Computed values

## ordered Ta0.5Nb0.5N in Pmc2_1, (010) surface plane, 5.7-Å-thick slab
DFT-PBE results
workfunction: 4.45 eV

## ordered Ga0.5Al1.5O3 in R-3, (11-20) surface plane, 7.3-Å-thick slab
PBE0@PBE results
calculated electronic band gap: 5.57 eV
measured: Ga0.5Al1.5O3 (alloy, R-3c): band gap 7.88 eV (film, XPS energy-loss onset)

## PtAgCu2 in Pmm2, (110) surface, 6.6 Å film
DFT (r2SCAN) results
remark: doubtful
workfunction: 4.84 eV

## RhCo in Amm2
DFT-PBE results
remark: doubtful: it includes the strain energy of another functional's geometry
formation energy: 0.09 eV atom⁻¹